With optPBE-vdW, we obtain for SnFeMnTa (No. 216) a calculated band gap of 0.2 eV. Calculations on Rh3Pt3Au2Zn4 (I4/mmm) (-1.6% uniaxial strain along [001]) with HSE06 yield a calculated band gap of 0.0 eV. With BEEF-vdW, we obtain for YTi5Al4 (P4/mmm) (on the lattice of YSc5Al4) a calculated band gap of 0.0 eV. With evGW0@r2SCAN, we obtain for ZnHg2BeTe4 (No. 160) (biaxially strained by +2.4% in the (10-10) plane) a calculated band gap of 0.5 eV. Calculations on Ba2Sr2InGa3Al4 (I4mm) (+3% shear strain between [110] and [001]) with HSE06 yield a calculated band gap of 0.0 eV. Calculations on Ba3GeO5 (P-43m) with DD-PBE0 yield a calculated band gap of 4.9 eV. Calculations on Au2AgTeSe3I (No. 8) (in the unit cell of AgAu2TeSe3Br) with r2SCAN yield a calculated band gap of 0.9 eV. With DSH, we obtain for TiTlAg3S4 (No. 215) a calculated band gap of 3.2 eV. With PBEsol+DMFT, we obtain for PdKCsO2 (No. 12) a calculated band gap of 1.9 eV. With r2SCAN-L, we obtain for Au4LiY (No. 160) (in the unit cell of YPdAu4) a calculated band gap of 0.0 eV. Calculations on ScCuS2 (P3m1) with DD-RSH-CAM yield a calculated band gap of 2.4 eV. Measurements on it find a band gap of 2.05 eV (powder, diffuse reflection spectroscopy). Calculations on ordered Mg0.5Cd0.5SiP2 (No. 82) with HSE06 yield a calculated band gap of 2.1 eV. Calculations on Fe2Sr2OSe2F2 (No. 139) (pressure: 12 GPa) with LDA yield a calculated band gap of 0.0 eV. With GFN1-xTB (tight binding), we obtain for CGe2Si5 (No. 121) a calculated band gap of 0.5 eV. Calculations on Mg2STe (R3m) (+3% shear strain between [1-100] and [0001]) with LDA yield a calculated band gap of 1.4 eV. With CAM-B3LYP, we obtain for NaLaPbSeTe2 (No. 63) a calculated band gap of 4.2 eV. Calculations on Al2MoTi3C2 (No. 156) with OFR2 yield a calculated band gap of 0.0 eV. Calculations on BiCdRbI6 (No. 149) (pressure: 1.5 GPa) with DD-PBE0 yield a calculated band gap of 4.0 eV. Calculations on cubic ZrBaO3 (+2% [001] uniaxial strain) with QSGW yield a calculated band gap of 5.5 eV. As measured, unstrained ZrBaO3 (cubic perovskite, Pm-3m) has a band gap of 5.3 eV. With r2SCAN+D3(BJ)-ATM, we obtain for TaCuAg2Te4 (No. 111) (pressure: 6 GPa) a calculated band gap of 1.0 eV. Calculations on antiperovskite AlTi3C (biaxially strained by +1.2% in the (001) plane) with HSE03 yield a calculated band gap of 0.0 eV. Calculations on CdY4Se7 (Cm) (on the lattice of MgY4Se7) with GW (G₀W₀@PBEsol) yield a calculated band gap of 1.5 eV. Calculations on Cd3SeTe2 (No. 44) with HISS yield a calculated band gap of 1.7 eV. With TPSSh, we obtain for α-PbO2-type GeO2 (Pbcn) (+1.5% shear strain between [010] and [100]) a calculated band gap of 3.3 eV. Experimentally, unstrained GeO2 (rutile, P42/mnm) has a band gap of 4.68 eV (10 K, optical absorption).